Computed values

| formula | observed | theory | volume [Å³ per atom] |
|---|---|---|---|
| cubic silver oxide | volume = 17.98 Å³/atom (diffraction) | DFT (PBEsol) | 17 |